MnGa2Al6 (space group P-62m, hexagonal)
functional: SCAN
remark: doubtful: it includes the strain energy of another functional's geometry
heat of formation: -0.08 eV per atom

C16H24Cl2N2O4 (space group P-1)
functional: PET-OMAD-S+D3(BJ) (machine-learned potential)
V/N: 8.3 Å³/atom
measured: volume = 8.71 Å³/atom (100 K, diffraction)

Rb3NbSe3Te (space group Cmc21, orthorhombic), Cm-ordered, unlike-pair fraction 40%
functional: DFT-LDA
remark: doubtful: it includes the strain energy of another functional's geometry
heat of formation: -1.06 eV per atom

SnGe4C7 (space group P3m1, trigonal)
functional: r2SCAN meta-GGA
N(E) within ~0.4 eV of EF: 0.164 states/eV per atom

arsenic trichloride (AsCl3) (space group R-3, rhombohedral), under 1.5 GPa pressure
functional: B1WC
theoretical minimum direct band gap: 4.797 eV

AgAuCu3In (space group P3m1)
functional: PET-OMat-S (machine-learned potential)
frequency of the lowest Γ-point optical mode (negative values denote imaginary frequencies): 57.37 cm⁻¹

Co4Ni3Ru (space group P2/m, monoclinic)
functional: GGA-PBEsol
net magnetic moment μ: 1.07 μB/atom

RuCu2Al4 (space group Cmmm, orthorhombic)
functional: HSE06 hybrid DFT
bulk modulus: 138 GPa

NbFe6Ge4Si2 (space group P6/mmm, hexagonal)
functional: DFT-LDA
remark: doubtful: the cells may be in different spin or electronic states, so their differences needn't come from the stated change
N(E) within ~0.4 eV of EF: 1.327 states/eV per atom
maximum local spin moment: 0.977 μB

SrPbHgO2Cl2 (space group Cm), on the lattice of BaPbHgO2Cl2
functional: HSE06 hybrid DFT
mean nearest-neighbour (NN) spacing: 2.439 Å
⟨dNN⟩ (Sr site, 3-fold coordination): 2.564 Å

monoclinic Nb6C5
functional: HSE06 hybrid DFT
N(E) within ~0.4 eV of EF: 0.290 states/eV per atom

GaAl6NAs6 (space group Cm, monoclinic), +2.4% strain along [100], no Poisson relaxation
functional: HSE06 hybrid DFT
theoretical band gap Eg: 0.92 eV

C16H10HgN4O2 (space group P-1)
functional: r2SCAN+D3(BJ)
directionally averaged hole effective mass (harmonic mean): 1.742 m₀

Ti4N3 (space group I4/mmm, tetragonal)
functional: GFN1-xTB (tight binding)
frequency of the lowest Γ-point optical mode (negative values denote imaginary frequencies): 194.7 cm⁻¹

Ba2LaNbO6 (space group C2/m, monoclinic), uniaxial strain ∥ [010]: -1.5%
functional: HSE06 hybrid DFT
largest Nb–ligand distance in the first coordination shell: 1.999 Å
average strain perpendicular to the loading direction: 0.445 %

CoPtNi2Si4 (space group Amm2), Amm2 order with 50% unlike pairs
functional: DFT-LDA
remark: doubtful: it includes the strain energy of another functional's geometry
relative energy taking the I4mm atomic ordering with 100% unlike-species pairs as zero: -19.98 meV per atom

Ag2HgGeS2Te2 (space group Aem2, orthorhombic)
functional: HSE06 hybrid DFT
theoretical minimum direct band gap: 1.039 eV
50th-percentile optical transition energy: 4.348 eV

ordered In0.25Al0.75As (space group Pmmm, orthorhombic)
functional: GFN1-xTB (tight binding)
remark: doubtful: it includes the strain energy of another functional's geometry
ΔE relative to the I4/mmm configuration: 7.735 meV per atom

ordered Sn0.75Si0.25O2 (space group I-42m, tetragonal)
functional: vdW-DF
heat of formation: -1.71 eV per atom

Sr2SH2 (space group P-3m1, trigonal)
functional: SG4
V/N: 20.5 Å³/atom

CoCu5 (space group C2/m, monoclinic)
functional: OFR2
remark: doubtful: it includes the strain energy of another functional's geometry
heat of formation: 0.10 eV per atom

dichromium carbide (Cr2C) (space group Fddd, orthorhombic), under biaxial strain of -3% in the (001) plane
functional: MACE-MPA-0 (machine-learned potential)
V/N: 8.3 Å³/atom

TaMo6Cr (space group Cmmm, orthorhombic)
functional: GGA-PBEsol
remark: without LO-TO splitting
top zone-centre optical mode: 267 cm⁻¹

C16H4Cl4P4 (space group P-1)
functional: DFT-LDA
remark: doubtful: it includes the strain energy of another functional's geometry
heat of formation: 0.23 eV per atom